AgSn3 (I4/mmm, No. 139) by PET-OMat-S (machine-learned potential) -> frequency of the lowest Γ-point optical mode (negative values denote imaginary frequencies) 35.14 cm^-1
BeWO4 (F-43m) by SevenNet-0 (machine-learned potential) -> frequency of the lowest Γ-point optical mode (negative values denote imaginary frequencies) -36.64 cm^-1
CsCl-type ruthenium monosilicide (Pm-3m, No. 221), uniaxially strained by +0.75% along [110] by PBEsol -> ρ 8.689 g/cc, average nearest-neighbor distance 2.511 Å, shortest center-to-vertex distance in the Si coordination polyhedron 2.511 Å, largest Si–ligand distance in the first coordination shell 2.532 Å, mean transverse normal strain -0.273 %; vs experimental value: unstrained RuSi (β, B2, Pm-3m): density 8.5 g/cm³
SrZn5 (P6/mmm) by optB88-vdW -> V/N 18.2 Å3/atom; vs experimental value: SrZn5 (Pnma): volume 19.59 Å³/atom (diffraction)
WC-type NbN (P-6m2) by PET-OMat-S (machine-learned potential) -> V/N 11.1 Å3/atom; vs experimental value: volume 10.44 Å³/atom (diffraction)
cubic boron arsenide (F-43m, No. 216), +2.4% biaxial strain parallel to (111), zero out-of-plane strain by PBE+D2 -> effective mass of electrons 0.31 m₀
AgPb3 (Pm-3m, No. 221) by PW91 -> computed band gap E_g 0.00 eV
Cs2GeF6 (Fm-3m) by r2SCAN -> V/N 20.0 Å3/atom; vs experimental value: volume 20.18 Å³/atom (diffraction)
TaVC2 (P-3m1, No. 164) by MACE-MPA-0 (machine-learned potential) -> E_form -0.30 eV per atom
cubic hafnium monoboride by BLYP -> computed band gap E_g 0.00 eV; vs experimental value: band gap 0 eV (cubic, a metal, no gap)
β-silicon carbide, shear strain of +5.4% between the [001] and [110] directions by GFN1-xTB (tight binding) -> hole effective mass (harmonic mean over directions) 0.764 m₀, strain energy 18.15 meV per atom, shearing stress (τ) 9.553 GPa; vs experimental value: unstrained SiC (3C, F-43m): hole mass 0.45 m_e
YGaN2 (P3m1), -2.25% biaxial strain in the (11-20) plane, other dimensions held by LDA -> strain energy 14.78 meV per atom, mean in-plane stress (negative in compression) -7.517 GPa